Calculated properties

CsTa3O6(SeO3)2 [P-3m1] by rVV10 → V/N 15.9 A^3/atom [lab value: volume = 15.47 Å³/atom (293 K, diffraction)]
1T-TiS2 [P-3m1] by PBE → V/N 22.1 A^3/atom [lab value: volume = 18.96 Å³/atom (diffraction)]
Cr2N [P-31m] by PBEsol → V/N 9.3 A^3/atom [lab value: volume = 9.97 Å³/atom (diffraction)]
tetragonal WSi2 [I4/mmm] by revPBE → V/N 13.8 A^3/atom [lab value: volume = 13.48 Å³/atom (diffraction)]
vacancy-ordered double perovskite Cs2SnI6 by PBE → V/N 48.5 A^3/atom [lab value: volume = 43.67 Å³/atom (293 K, diffraction)]
rock salt LaS by MACE-MPA-0 (a learned potential that was trained on PBE), at its own relaxed structure and not DFT's → V/N 25.4 A^3/atom [lab value: volume = 25.08 Å³/atom (diffraction)]
cubic NiS2 by LDA → V/N 13.6 A^3/atom [lab value: volume = 15.32 Å³/atom (295 K, diffraction)]
InSb2S4Cl [C2/m] by PBE+D3 → V/N 23.8 A^3/atom [lab value: volume = 24.32 Å³/atom (293 K, diffraction)]
Co4Nb2O9 [P-3c1] by PBE → V/N 10.8 A^3/atom [lab value: volume = 10.93 Å³/atom (297 K, diffraction)]
hexagonal CrSi2 by r2SCAN-L → V/N 11.7 A^3/atom [lab value: volume = 12.02 Å³/atom (diffraction)]
xenotime YbPO4 by r2SCANh → V/N 11.5 A^3/atom [lab value: volume = 11.52 Å³/atom (diffraction)]
SrBi2O6 [P-31m] by r²SCAN → V/N 16.0 A^3/atom [lab value: volume = 15.77 Å³/atom (diffraction)]
1T-SnSe2 [P-3m1] by vdW-DF2 → V/N 29.8 A^3/atom [lab value: volume = 25.64 Å³/atom (diffraction)]
CsCl-type CsAu [Pm-3m] by BLYP → V/N 47.4 A^3/atom [lab value: volume = 38.71 Å³/atom (diffraction)]
SrIn2O4 [Pnma] by rev-vdW-DF2 → V/N 13.4 A^3/atom [lab value: volume = 13.10 Å³/atom (diffraction)]
ThSi [Pnma] by r2SCANh → V/N 24.4 A^3/atom [lab value: volume = 24.08 Å³/atom (diffraction)]
BiCuOSe [P4/nmm] by LAK → V/N 18.4 A^3/atom
CoPS3 [C2/m] by PBE0 → V/N 21.9 A^3/atom
Ti2InC [P63/mmc] by vdW-DF3-opt2 → V/N 14.8 A^3/atom
Zr5Ge3 [P63/mcm] by r2SCANh → V/N 19.8 A^3/atom
rock salt CaO [Fm-3m] by PBEsol → V/N 13.5 A^3/atom [lab value: volume = 13.92 Å³/atom (300 K, diffraction)]
TlBiTe2 [R-3m] by HSEsol → V/N 33.9 A^3/atom
body-centered cubic V by revPBE+D3 → V/N 12.5 A^3/atom [lab value: volume = 13.88 Å³/atom (diffraction)]
K3Ta2AsS11 [Cc] by PBEsol → V/N 24.3 A^3/atom [lab value: volume = 24.22 Å³/atom (100 K, diffraction)]
monoclinic TlGaSe2 [C2/c] by r²SCAN → V/N 28.6 A^3/atom [lab value: volume = 28.00 Å³/atom (diffraction)]
wurtzite-stannite Cu2MgSiS4 by RPBE → V/N 19.7 A^3/atom [lab value: volume = 18.83 Å³/atom (293 K, diffraction)]
GdScS3 [Pnma] by r2SCAN+D4 → V/N 21.3 A^3/atom [lab value: volume = 21.24 Å³/atom (diffraction)]
eta-TiNi3 [P63/mmc] by PBE → V/N 11.8 A^3/atom [lab value: volume = 11.67 Å³/atom (diffraction)]
andradite (Ca3Fe2Si3O12) by r2SCAN+U → V/N 11.0 A^3/atom [lab value: volume = 10.96 Å³/atom (diffraction)]
AlB2-type ZrB2 [P6/mmm] by vdW-DF2 → V/N 10.7 A^3/atom [lab value: volume = 10.18 Å³/atom (diffraction)]
Ba3V2O8 [R-3m] by B3LYP → V/N 16.5 A^3/atom [lab value: volume = 15.79 Å³/atom (diffraction)]
perovskite LaInO3 by r²SCAN → V/N 14.1 A^3/atom [lab value: volume = 13.97 Å³/atom (295 K, diffraction)]